Formula & Space group & System & observed & Theory & Remark & Result \\
\hline
monoclinic C₂₈H₃₂HgO₉ & C2 & - & - & r²SCAN+D3(BJ) & - & formation energy -0.35 eV/atom \\
tetragonal Rh₂ScYTe₂ & P-4m2 & - & - & MS2 & - & formation energy -1.13 eV/atom \\
trirutile-type Bi₂MgO₆ & - & under uniaxial strain of +3% in the [110] direction & unstrained Bi2MgO6 (P42/mnm): band gap 1.8 eV (powder, optical band gap) & HSE & - & calculated min. direct gap 0.983 eV \\
cubic CoRhMnGe & F-43m & under uniaxial strain of -2% in the [111] direction & CoRhMnGe (LiMgPdSn-type (Y-type) cubic Heusler, F-43m): saturation moment per atom 1.225 μB (5 K, vibrating sample magnetometry up to 50 kOe) & PBEsol+SOC & - & net magnetic moment μ 1.25 Bohr magnetons per atom \\
tetragonal CoAg₂Sr₂O₂Se₂ & I4/mmm & - & - & PET-OMat-S (machine-learned potential) & - & G_VRH 32.58 GPa; Hill-averaged Young's modulus 83.93 GPa; elastic stiffness constant C11 126.2 GPa; elastic stiffness constant C12 71.76 GPa; elastic stiffness constant C13 42.34 GPa; elastic stiffness constant C33 71.06 GPa \\
UPdSb2 & P4/nmm & - & - & r²SCAN & not the ground state; doubtful & formation energy -0.60 eV/atom \\
monoclinic HgZn₄O₅ & C2/m & - & - & AM05 & - & formation energy -1.17 eV/atom \\
rock-salt BaO & - & - & - & optPBE-vdW & - & atomic volume 21.7 Å^3/atom \\
monoclinic Cu₅NiCo₂ & C2/m & - & - & PET-OMat-S (machine-learned potential) & without LO-TO splitting & maximum zone-center phonon frequency (no LO-TO splitting) 278 cm^-1 \\
triclinic C₁₀H₁₄O₄Pt & P-1 & -0.8% (001) biaxial strain & - & HSE06+D3 & - & longest Pt–neighbour distance in the first coordination sphere 1.984 Å; strain component in the direction normal to (001) 0.516 % \\
ilmenite-type MgGeO₃ & - & under uniaxial strain of -0.5% in the [1-100] direction & unstrained MgGeO3 (Pbca): optical gap 5.68 eV (polycrystal, 295 K, diffuse reflectance) & r²SCAN & - & calculated min. direct gap 4.973 eV \\
cubic BiAgRb₂Br₆ & Fm-3m & - & - & HSE06@PBE & - & calculated energy band gap 2.13 eV \\
monoclinic NiHfSi₃ & P2/m & -0.8% (100) biaxial strain & - & GGA-PBEsol & - & near-Fermi-level density of states (DOS, window half-width ≈ 0.2 eV) 0.182 states/eV per atom; ΔE vs. the undeformed cell 2.061 meV per atom; average in-plane stress (σ_xx + σ_yy)/2 (tensile > 0) -2.815 GPa \\
orthorhombic Au₃Pt₃Mn₂ & Pmmm & - & - & r²SCAN & - & K_0 184 GPa \\
LiIrS2 & P-3m1 & - & - & r²SCAN+D3(BJ) & without LO-TO splitting & maximum zone-center phonon frequency (no LO-TO splitting) 355 cm^-1 \\
SrAuGe2 & Cmcm & - & - & r²SCAN & - & formation energy -0.55 eV/atom \\